DFT results

When zircon LuVO4 (r2SCAN-optimized structure) is calculated with r²SCAN0, the computed band gap is 5.53 eV. Measurements on it find a band gap of 3.76 eV (optical absorption).

We ran r²SCAN0 on KNb3O8 (Cmcm) (r2SCAN-optimized structure) and found that its computed band gap is 5.21 eV. In experiments on it, the band gap is 3.7 eV (powder).

When zircon-type HoPO4 is calculated with B3LYP, the lattice constant a is 6.925 Å and the lattice constant c is 6.040 Å. In the lab, it shows a = 6.877, c = 6.018 Å (diffraction).

We ran revTPSS on AlTi4N3 MAX phase and found that its volume is 11.2 Å³ per atom. In the lab, it shows a volume of 11.33 Å³/atom (diffraction).

We ran HSEsol on Ta (Im-3m) and found that its Debye temperature is 267 K. Measurements on Ta (Im-3m) find a Debye temperature of 245 K (bcc, calorimetric, approximate).

We ran r²SCAN+rVV10 on B2 ScAl and found that its volume is 19.0 Å³ per atom.

When CdSc2S4 thiospinel is calculated with HSE06, the energy of formation is -1.78 eV per atom.

We ran r²SCAN+D4 on Re2C (P63/mmc) and found that its elastic constant C33 is 1008 GPa, its elastic constant C44 is 270 GPa and its elastic constant C66 is 270 GPa.

When corundum-type Ti2O3 (R-3c) is calculated with LAK, the longitudinal speed of sound is 8.46 km/s, the transverse speed of sound is 4.40 km/s and the Debye temperature is 666 K. As measured, Ti2O3 (R-3c) has a longitudinal speed of sound of 8.523 km/s (α-Al2O3 type, 300 K, Hill average of single-crystal constants, ultrasonic pulse), a transverse speed of sound of 4.529 km/s (α-Al2O3 type, 300 K, Hill average of single-crystal constants, ultrasonic pulse) and a Debye temperature of 674 K (corundum, calorimetric).

When RbBiGeS4 (P2_1/c) is calculated with LDA, the volume is 25.4 Å³ per atom. Measurements on it find a volume of 27.41 Å³/atom (153 K, diffraction).

We ran G0W0 from HSE06 on CsTbCdSe3 (Cmcm) (on the r2SCAN+rVV10 structure) (remark: 4f levels left out) and found that its computed band gap is 3.87 eV. In the lab, it shows a band gap of 2.67 eV (single crystal, (010) face).

We ran DD-RSH-CAM on Ba3Er2P4S16 (Pbcn) (r2SCAN-optimized structure) (remark: 4f levels left out) and found that its computed band gap is 4.14 eV.

When Ti2AlC MAX phase is calculated with RPBE, the elastic constant C33 is 260 GPa, the elastic constant C44 is 104 GPa and the elastic constant C66 is 116 GPa.

When chalcocyanite (CuSO4) is calculated with optB86b-vdW, the lattice constant a is 8.438 Å, the lattice constant b is 6.663 Å and the lattice constant c is 4.889 Å. In experiments on it, a = 8.409, b = 6.709, c = 4.833 Å (crystal structure refinement, on the paper's own axes).

We ran optB88-vdW on B2 CoAl and found that its isotropic shear modulus is 116 GPa, its isotropic Young's modulus is 286 GPa, its isotropic Poisson's ratio is 0.238, its elastic constant C11 is 303 GPa, its elastic constant C12 is 121 GPa and its elastic constant C13 is 121 GPa. Measurements on it find a Young's modulus of 294 GPa (B2).

We ran HSE06+D3 on NiCO3 (R-3c) (remark: D3 may have made this false) and found that its computed band gap is 5.41 eV.